DFT results

Q: What does r²SCAN+rVV10 give for BiZnO2F (space group P21/m)?
A: The calculated dE_g^dir/d ln V is 1.56 eV and the bulk modulus B is 36.5 GPa.

Q: What does r²SCAN+rVV10 give for MgHfSe3 (space group Cmc2_1)?
A: The calculated dE_g^dir/d ln V is 2.74 eV and the bulk modulus B is 29.8 GPa.

Q: What does r²SCAN+rVV10 give for CdInBr3 (space group Pnma)?
A: The calculated dE_g^dir/d ln V is 3.02 eV and the bulk modulus B is 21.2 GPa.

Q: What does r²SCAN+rVV10 give for CsDyZnTe3 (space group Cmcm) (remark: 4f levels left out)?
A: The calculated dE_g^dir/d ln V is 1.06 eV and the bulk modulus B is 21.8 GPa.

Task: estimate the r2SCAN meta-GGA result for AgSbSiO5 (space group Pnna).
Answer: calculated dE_g^dir/d ln V -4.41 eV and bulk modulus B 97.1 GPa

Task: estimate the r²SCAN+U result for SnMoF5 (space group C2/c).
Answer: calculated dE_g^dir/d ln V 1.05 eV, logarithmic derivative of the magnetic moment with respect to volume 0.01 and bulk modulus B 22.2 GPa

As measured, Cu3V2O8 (P-1) has a bulk modulus of 52 GPa (high-pressure synchrotron X-ray diffraction).
Task: estimate the r2SCAN meta-GGA result for alpha-Cu3V2O8 (space group P-1).
Answer: calculated dE_g^dir/d ln V 2.06 eV, logarithmic derivative of the magnetic moment with respect to volume 0.11 and bulk modulus B 48.0 GPa

Q: What does r2SCAN meta-GGA give for SrAg2SnS4 (space group I222)?
A: The calculated dE_g^dir/d ln V is 1.54 eV and the bulk modulus B is 39.1 GPa.